| Formula | Space group | System | experiment | Theory | Remark | Result |
|---|---|---|---|---|---|---|
| KO₂Rh | No. 166 | - | - | HSE06@PBE | - | computed minimum direct band gap 3.503 eV |
| GaN | - | -3% uniaxial strain along [0001] | unstrained GaN (2H, P63mc): band gap = 3.4 eV | GW (G₀W₀@PBEsol) | - | computed E_g 3.2 eV |
| rock-salt CZr | - | at 3 GPa | CZr (Fm-3m) at ambient pressure: volume = 12.98 Å³/atom (298 K, diffraction) | PET-OMAD-S (machine-learned potential) | - | cell volume per atom 13 A^3/atom |
| beta-N₄Si₃ | No. 176 | started as P63/m | formation enthalpy = -828 kJ/mol (powder, 298.15 K, fluorine combustion calorimetry) | PBEsol | - | ΔE_f -1.3 eV/atom |
| MoTa | No. 123 | 3 + 3 superlattice | - | PBEsol | - | DOS within ~0.4 eV of E_F 0.655 states/eV per atom; orientationally averaged unscreened plasma frequency 6.876 eV; free-carrier plasma energy in the ab plane 7.357 eV; Drude plasma energy ħω_p along the c axis 5.796 eV; ρ × λ (directional average) 7.747 10⁻¹⁶ Ω m²; basal-plane resistivity scaling figure of merit (ρ_0λ) 6.776 10⁻¹⁶ Ω m² |
| BGa₃P₄ | No. 215 | - | - | LDA | doubtful: it includes the strain energy of another functional's geometry | ΔE_f -0.3 eV/atom |
| AlAs₂Ga₂P | No. 119 | - | - | PBEsol | doubtful | static relative permittivity 13 |
| NiSi3P4 | I-42m | -4.5% biaxial strain in the (001) plane, other dimensions held | - | PBEsol | - | average nearest-neighbor distance ⟨d_NN⟩ 2.129 Å; minimum first-shell distance around Si 2.188 Å; longest Si–neighbour distance in the first coordination sphere 2.207 Å |
| ordered Sc₀.₅In₀.₅N | No. 122 | - | - | LDA | - | computed minimum direct band gap 2.468 eV |
| ScAu2 | I4/mmm | - | formation enthalpy = -250.2 kJ/mol (high-temperature direct synthesis calorimetry) | r²SCAN | doubtful: it includes the strain energy of another functional's geometry | ΔE_f -0.9 eV/atom |
| ordered Ga₀.₅Al₀.₅N | No. 160 | +0.8% biaxial strain in the (0001) plane | - | rev-vdW-DF2 | - | hole eff. mass (directional harmonic avg.) 0.551 m0; strain energy 1.922 meV/atom; half-trace of the in-plane stress tensor (compression negative) 3.548 GPa |
| Cu₂La | No. 191 | +2.4% uniaxial strain along [0001], other dimensions held | - | PBEsol | - | average nearest-neighbor distance ⟨d_NN⟩ 2.687 Å; minimum first-shell distance around Cu 2.467 Å; longest Cu–neighbour distance in the first coordination sphere 2.467 Å |
| half-Heusler AsNaZn | - | - | - | PET-OMat-S (machine-learned potential) | - | cell volume per atom 21 A^3/atom |
| wurtzite InN | P63mc | +4.5% biaxial strain in the (0001) plane, other dimensions held | - | revPBE+D3(BJ) | - | strain energy 52.92 meV/atom; half-trace of the in-plane stress tensor (compression negative) 11.00 GPa |
| LaPd₂ | No. 191 | on the lattice of LaCu2 | - | r²SCAN | - | basal-plane resistivity scaling figure of merit (ρ_0λ) 13.38 10⁻¹⁶ Ω m²; ρ_0λ along c 15.91 10⁻¹⁶ Ω m² |
| AlAs | - | -2.25% biaxial strain in the (001) plane, other dimensions held | unstrained AlAs (cubic, F-43m): band gap = 2.16 eV (indirect) | PBEsol | - | computed E_g 1.2 eV |
| KO₂Sc | No. 166 | - | - | LDA | - | computed minimum direct band gap 4.034 eV |
| alpha-H₂Mg | - | at 5 GPa | H2Mg (P42/mnm) at ambient pressure: volume = 10.27 Å³/atom (diffraction) | PW91 | - | cell volume per atom 9 A^3/atom |
| MgO | - | -0.5% biaxial strain in the (001) plane | - | vdW-DF-cx | - | strain energy 0.452 meV/atom; half-trace of the in-plane stress tensor (compression negative) -1.510 GPa |
| CaF₆Si | No. 225 | - | - | PBEsol | - | isotropic shear modulus μ (Hill approximation) 28.45 GPa; Hill-averaged Young's modulus 75.02 GPa; c11 176.9 GPa; c12 14.90 GPa; c44 11.55 GPa |
| AlHSiSr | No. 156 | -1.5% biaxial strain in the (0001) plane | unstrained AlHSiSr (P3m1): optical gap = 0.63 eV (at an unstated temperature, by optical absorption) | PBE0@PBE | - | computed E_g 1.7 eV |
| AlN₃ScY | No. 156 | - | - | PBEsol on HSE06 bands + SOC | - | isotropic average of the electron mobility at T = 300 K 495.4 cm²/Vs; basal-plane component of the electron mobility tensor at 300 K 498.6 cm²/Vs; c-axis electron mobility μ_n (300 K) 489.0 cm²/Vs; directionally averaged hole mobility at 300 K 312.2 cm²/Vs; hole mobility perpendicular to the c axis at 300 K 211.2 cm²/Vs; c-axis μ_p at 300 K 514.1 cm²/Vs |
| CsCl-type AgSc | - | +2% uniaxial strain along [001] | - | PBEsol | - | DOS within ~0.2 eV of E_F 0.842 states/eV per atom; mean Fermi speed 4.409 10⁵ m/s; orientationally averaged unscreened plasma frequency 5.022 eV; free-carrier plasma energy in the ab plane 4.979 eV; Drude plasma energy ħω_p along the c axis 5.106 eV; ρ × λ (directional average) 10.13 10⁻¹⁶ Ω m² |
| Ti2AlN | P63/mmc | -2.4% biaxial strain in the (0001) plane | - | PBEsol | - | cell volume per atom 12 A^3/atom |